{"formula": "ordered Hf0.5Zr0.5O2", "sg": "Pmmn", "case": "-1.6% biaxial strain in the (001) plane", "xc": "HSE06@PBE", "calculated lowest direct band-gap energy E_dir [eV]": 6.366}
{"formula": "GeTi3O8", "sg": "P312", "case": "-3% uniaxial strain along [0001]", "xc": "GFN1-xTB (tight binding)", "lowest zone-center optical phonon frequency (negative if imaginary) [cm-1]": -65.46}
{"formula": "caesium lead triiodide (CsPbI3)", "sg": "I4/mcm", "case": "+1.2% uniaxial strain along [100]", "xc": "HSE06@PBE", "calculated lowest direct band-gap energy E_dir [eV]": 1.835}
{"formula": "NiCu4", "sg": "R-3m", "xc": "PET-OMat-S (machine-learned potential)", "elastic stiffness constant C44 [GPa]": 48.95, "Hill-averaged Poisson ratio": 0.329, "polycrystalline longitudinal sound velocity [km/s]": 5.108, "isotropic aggregate VS [km/s]": 2.579, "elastic Debye temperature θD [K]": 381.1}
{"formula": "Al2NP", "sg": "P3m1", "xc": "vdW-DF", "remark": "without LO-TO splitting", "maximum zone-center phonon frequency (no LO-TO splitting) [cm-1]": 616}
{"formula": "In4P2NSb", "sg": "R3m", "case": "-0.5% biaxial strain in the (0001) plane", "xc": "PET-OMat-S (machine-learned potential)", "strain-induced change in total energy [meV/atom]": 0.369, "direction-averaged in-plane stress σip (positive for tension) [GPa]": -0.469}
{"formula": "Co4PtGe", "sg": "P-6m2", "xc": "MACE-MPA-0 (machine-learned potential)", "remark": "without LO-TO splitting", "maximum zone-center phonon frequency (no LO-TO splitting) [cm-1]": 259}
{"formula": "Hf3NbO8", "sg": "Cmmm", "xc": "r2SCAN", "remark": "doubtful", "DOS near EF (about ±0.4 eV) [states/eV per atom]": 0.341}
{"formula": "hexagonal boron nitride", "case": "+2.4% biaxial strain in the (0001) plane", "xc": "r²SCAN+rVV10", "strain-induced change in total energy [meV/atom]": 33.11, "direction-averaged in-plane stress σip (positive for tension) [GPa]": 24.09}
{"formula": "beta-cristobalite silicon(IV) oxide", "sg": "I-42d", "case": "at 7.5 GPa", "observed": "SiO2 (α-quartz, P3121) at ambient pressure: band gap = 8.9 eV", "xc": "GW (G0W0 from PBE)", "calculated electronic band gap [eV]": 9.28}
{"formula": "NdS", "sg": "Fm-3m", "xc": "HSE06", "net magnetization [μB per atom]": 1.62}
{"formula": "Y2GeSiO7", "sg": "C2/m", "case": "-3% uniaxial strain along [100], other dimensions held", "xc": "HSE06@PBE", "calculated lowest direct band-gap energy E_dir [eV]": 6.398}
{"formula": "ordered Mg0.75Zn0.25S", "sg": "C2/m", "xc": "PBEsol", "V/N [Å^3/atom]": 17.0}
{"formula": "Nb2CN", "sg": "R-3m", "case": "-2.25% biaxial strain in the (0001) plane, other dimensions held", "xc": "PBEsol", "avg. NN distance rNN [angstrom]": 2.164, "shortest C nearest-neighbour distance [angstrom]": 2.160, "maximum first-shell bond length around carbon [angstrom]": 2.191}
{"formula": "Hf2ZrTiN4", "sg": "P2/m", "xc": "optB88-vdW", "DOS near EF (about ±0.2 eV) [states/eV per atom]": 0.392}
{"formula": "HfZrS4", "sg": "P-3m1", "case": "+0.8% biaxial strain in the (0001) plane", "xc": "GW (G0W0 from PBE)", "calculated lowest direct band-gap energy E_dir [eV]": 2.348}
{"formula": "alpha-trisilicon tetranitride", "sg": "P31c", "case": "-1% biaxial strain in the (0001) plane", "xc": "GFN1-xTB (tight binding)", "directional harmonic mean hole mass ⟨1/mh*⟩⁻¹ [m_0]": 2.429}
{"formula": "Nb6Fe16Si7", "sg": "Fm-3m", "xc": "PBE", "unit-cell edge length a [angstrom]": 11.22}
{"formula": "LiBiZr2S6", "sg": "Pmm2", "xc": "PBEsol", "V/N [Å^3/atom]": 25.4}
{"formula": "CuPt-ordered In0.5Ga0.5P", "sg": "R3m", "case": "at 4.5 GPa", "xc": "PBEsol", "lowest zone-center optical phonon frequency (negative if imaginary) [cm-1]": 55.77}
{"formula": "Cs2YAgF6", "sg": "Fm-3m", "case": "+4.5% biaxial strain in the (110) plane, other dimensions held", "xc": "WC", "CBM effective mass [m_0]": 0.53}
{"formula": "tetragonal strontium disilicide", "case": "+1.5% biaxial strain in the (110) plane", "observed": "unstrained SrSi2 (I41/amd): volume = 22.63 Å³/atom (diffraction)", "xc": "PBE", "V/N [Å^3/atom]": 23.5}
{"formula": "Cu2InAlO4", "sg": "P-3m1", "xc": "PBE", "mass density [g/cc]": 5.654, "avg. NN distance rNN [angstrom]": 1.920, "unit-cell edge length a [angstrom]": 3.111, "unit-cell parameter c [angstrom]": 11.67, "avg. NN distance at the Al site (6 neighbors) [angstrom]": 2.012}
{"formula": "In4SbBi3", "sg": "Pmma", "case": "+6.75% shear strain between [100] and [001]", "xc": "WC", "shear stress τ [GPa]": 1.117}